Calculated properties

Within DFT-LDA, VNbO4 [Cmm2] (120° spin-spiral state) is found to have a computed VBM–CBM gap of 0.00 eV.
chalcopyrite CdSnP2 [I-42d] (under biaxial strain of -1.5% in the (001) plane) was studied in HSE06 hybrid DFT, where its computed VBM–CBM gap equals 1.31 eV. Experimentally, CdSnP2 (chalcopyrite, I-42d) has a band gap of 1.16 eV (300 K, direct, undoped).
Within MS1, MgNi2Ga [Fm-3m] (in the MgPd2Ga lattice) is found to have a computed VBM–CBM gap of 0.00 eV.
TiAsS4 [P2/m] was studied in rev-vdW-DF2, where its computed VBM–CBM gap equals 0.00 eV.
Within DFT-LDA, MgCdHg2Te4 [P3m1] is found to have a computed VBM–CBM gap of 0.00 eV.
UPSe [P4/nmm] was studied in HSE06 hybrid DFT, where its computed VBM–CBM gap equals 0.00 eV.
PbHfO3 [R-3] was studied in PBE0-1/3, where its computed VBM–CBM gap equals 5.16 eV. When PbHfO3 (perovskite, Pbam) is measured, the band gap is 3.4 eV (optical measurement).
Within evGW0@r2SCAN, YSc4GaN6 [P3m1] (in the YSc4InN6 lattice) is found to have a computed VBM–CBM gap of 1.30 eV.